Calculated properties

At the LDA level, a sheet of MoSeTe (R3m) (3 layers) (remark: doubtful: the gap is so narrow that the bands may be crossed or inverted) shows a calculated minimum direct energy gap of 0.229 eV.
At the HSE06@PBE level, monoclinic zinc tin trioxide (#12) shows a calculated minimum direct energy gap of 2.368 eV. As measured, ZnSnO3 (R-3) has an optical gap of 3.7 eV (at an unstated temperature, by optical absorption).